- GeSiN2O in P21, monoclinic, Ga(Si), substituted fraction x = 1/6: PBEsol net spin moment of the cell 1 μB, largest spin moment on one atom 0.138 μB
- ordered Mg0.5Cd0.5SnO3 in R3, rhombohedral: r2SCAN lattice constant a 5.387 Å, lattice constant c 14.42 Å
- Cd2HgS2Te(11-20) slab in P3m1, trigonal, 4.3 Å thick layer: PW91 ionization potential 5.69 eV
- TaVN2(11-20) slab in P-6m2, hexagonal, 8.6 Å thick layer: PBEsol (remark: doubtful: it includes the strain energy of another functional's geometry) surface energy 3.43 J/m2
- CaFe2PAs in I4mm, tetragonal, neutral Vac(As), simulation box of 25 atoms: PBE (remark: doubtful) density of states within about 0.4 eV of the Fermi level 0.698 states/eV per atom, spin polarisation near the Fermi level -10.58 %, net spin moment of the cell 4.307 μB, largest spin moment on one atom 1.691 μB
- potassium arsenide in P63/mmc, hexagonal, Se(As), substituted fraction x = 1/6: HSE06 (remark: doubtful) net spin moment of the cell 1 μB
- face-centered cubic ruthenium(110) slab, 13.2 Å thick layer: LDA work function 4.71 eV [measured: Ru (hcp, P63/mmc): work function = 4.71 eV (298 K)]
- ordered Ga0.6Al0.4P0.6As0.4(100) slab in Imm2, orthorhombic, 7.8 Å thick layer: PBEsol surface energy 0.83 J/m2
- rhombohedral indium monoselenide, freestanding sheet, layer count 2: r²SCAN+D4 electron affinity 4.46 eV [measured: InSe (layered, R3m): electron affinity = 4.45 eV (few layers)]
- In5GaSbPAs4 in Pm, monoclinic: HSE06 (remark: doubtful: it includes the strain energy of another functional's geometry) energy of mixing from In5GaP2As4 and In5GaSb2As4 in the Pm structure 17.83 meV/atom
- ZnSiN2 in P3m1, (11-20) surface, 10.7 Å film: PBE computed smallest direct gap 0.949 eV
- ordered AlAs0.5Sb0.5(010) slab in Cm, monoclinic, 7.9 Å thick layer: LDA work function 4.53 eV